crystal; space group; theory; result; measured
HfSnSi2O8; Pm; r²SCAN; conduction-band effective mass 0.53 m_e; -
InGaZnO4; R3m; PBEsol; formation energy from the elements -1.73 eV/atom; -
ZrTiO4; P4/mmm; LDA; computed direct gap Eg,dir 1.275 eV; ZrTiO4 (alloy, Pbcn): band gap 3.65 eV (diffuse reflectance at room temperature)
Fe3SO6; R3; r²SCAN; magnetization M 0.40 μB/atom; -